First-principles data

## SnSe (tin selenide) (P2_1/m), 2D slab, 1-layer
r²SCAN+rVV10 results
remark: doubtful: the cells may differ in a second way, such as a distortion that only some of them made, so their differences needn't come from the stated change
ionization energy: 4.46 eV
lab value: SnSe (orthorhombic (GeS-type, Pnma)): ionisation energy 4.92 eV ((100) face, XPS secondary cut-off)

## Al2AgCuTe4 (I-4)
BEEF-vdW results
shear modulus (Hill average): 18.67 GPa
Young's modulus (Hill average): 48.92 GPa
energy of mixing from CuAlTe2 and AgAlTe2 in the I-42d structure: 6.83 meV/atom
Poisson's ratio (Hill average): 0.310
longitudinal speed of sound in a polycrystal: 3.673 km/s
transverse speed of sound in a polycrystal: 1.927 km/s

## Al2O3 (alumina) (P6_3/mmc), neutral vacant Al site (6-fold site), supercell of 40 atoms
GAM results
net spin moment of the cell: 2.998 μB
largest spin moment on one atom: 0.422 μB

## WRuO5 (Amm2), S-for-O substitution (next to 2 Ru and 1 W), 1/20 substitution
r²SCAN results
remark: doubtful: two programs disagree under PBEsol
substitution energy: 2.75 eV

## TiTe3 (P-1)
HSE12s results
density of states within about 0.4 eV of the Fermi level: 0.289 states/eV per atom

## Cu3Ag7(110) surface (P4mm), film thickness 4.0 Å
EAM (force field) results
surface energy: 1.12 J/m²

## Chevrel-phase Mo3Te4, Cr-for-Mo substitution, 1/12 substitution
HSE results
calculated widest gap near the Fermi level: 0.696 eV
calculated gap between filled and empty levels: 0.000 eV
lab value: undoped Mo3Te4 (hR15, R-3): band gap 0 eV (a metal, no gap)

## CuAg2(110) surface (Fmmm), film thickness 7.6 Å
GGA-PBEsol results
density of states within about 0.2 eV of the Fermi level: 0.291 states/eV per atom

## HfSSe (C2/c), sheet, 2 layers
r²SCAN+D3(BJ) results
calculated band gap: 1.18 eV

## Al4Ga3P4As3 (R3m), S-for-P substitution (site 2 of 4), 1/12 substitution
r²SCAN results
lattice constant a: 3.938 Å
lattice constant c: 67.02 Å
mean distance from the doped site to its 4 nearest neighbours: 2.470 Å
change in volume per atom: 0.091 %

## AlPt2, (100)-oriented slab, thickness of about 11 Å, with substitution of the outermost Pt by Pd
HISS results
density of states within about 0.2 eV of the Fermi level: 0.227 states/eV per atom

## RhInF6 (C2/m), 2D slab, layer count 3
r²SCAN-L results
calculated smallest direct gap: 1.889 eV

## Al2InNiIr2Ti3 (Amm2), neutral vacant Al site, supercell of 27 atoms
r²SCAN results
mean outward shift of the defect site's first shell of neighbours: -0.062 Å
largest shift of a host atom: 0.218 Å

## MgCa4(001) surface (P-42_1c), film thickness 11.5 Å
WC results
remark: doubtful: the k-mesh, or the interpolation on it, may be too coarse
work function: 1.61 eV

## Ba2AuS2Br (R-3m)
MACE-MPA-0 (machine-learned potential) results
volume: 37.8 Å³ per atom

## Ti2Zr3Sb3 (P6_3/mcm)
r²SCAN results
lattice constant a: 8.290 Å
lattice constant c: 5.582 Å

## Zn5S4Se (I-4)
GGA-PBEsol results
formation energy: -0.79 eV per atom

## Y3NiAl3Ge2 (P-62m), (10-10) surface, 11.9 Å film
r²SCAN+rVV10 results
calculated band gap: 0.00 eV

## ZnIr4Fe (P4/mmm)
MACE-MPA-0 (machine-learned potential) results
remark: not the ground state
volume: 14.1 Å³ per atom

## AgZn4 (C2/m)
r²SCAN results
lattice constant a: 9.083 Å
lattice constant b: 2.793 Å
lattice constant c: 6.669 Å
density: 8.325 g/cm³
mean distance to the nearest neighbour: 2.688 Å
β of the conventional cell: 119.4 °

## Zn4MgS4Se(100) surface (Imm2), film thickness 7.7 Å
BEEF-vdW results
remark: doubtful: it includes the strain energy of another functional's geometry
surface energy: 0.48 J/m²

## ZnRh3La2 (R-3m), In-for-Zn substitution, 1/4 substitution
r²SCAN+SOC results
substitution energy: -0.01 eV

## Zr2V3Pt (P63/mmc), (10-10) surface, 13.2 Å film
vdW-DF3-opt1 results
work function: 3.85 eV

## beta-tungsten monoboride, Ag-for-W substitution, 1/14 substitution
PET-OMAD-S (machine-learned potential) results
substitution energy: 2.87 eV

## Zr2Ti2CrN5 (I4/mmm), neutral Zr vacancy, 50-atom cell
GGA-PBEsol results
density of states within about 0.4 eV of the Fermi level: 0.369 states/eV per atom
spin polarisation near the Fermi level: 7.86 %
net spin moment of the cell: 13.33 μB
largest spin moment on one atom: 2.318 μB

## L12 Ir3Nb, Mg-for-Ir substitution, doped with 4.17% magnesium
r²SCAN results
lattice constant a: 3.906 Å
mean distance from the doped site to its 12 nearest neighbours: 2.792 Å
change in volume per atom: 0.502 %

## Nb6InGa (Pm-3)
SCAN results
remark: doubtful: it includes the strain energy of another functional's geometry
energy of mixing from Nb3In and Nb3Ga in the Pm-3n structure: 8.484 meV/atom

## CuPAsN (C2)
PET-MAD-S 1.6 (machine-learned potential) results
energy of mixing from CuPN2 and CuPAs2 in the I-42d structure: 210.4 meV/atom

## GeSi11 (C222), neutral vacant Si site (site 3 of 5), Ge-rich environment, 24 atoms per supercell
HSE results
remark: doubtful: it includes the strain energy of another functional's geometry
formation energy: 3.99 eV

## TlK2PO4(100) surface (Imm2), film thickness 14.2 Å
HSE results
mean distance to the nearest neighbour: 1.919 Å
distance between the film's outermost nuclei: 13.48 Å
shortest distance between two atoms: 1.520 Å

## Ba3Ga2 (P4/mbm), neutral Ba vacancy (4-fold site), 30-atom cell, Ba-rich
HSE results
remark: doubtful: it includes the strain energy of another functional's geometry
formation energy: 1.04 eV

## AlRh3 (P4/mbm)
GGA-PBEsol results
density of states within about 0.4 eV of the Fermi level: 0.858 states/eV per atom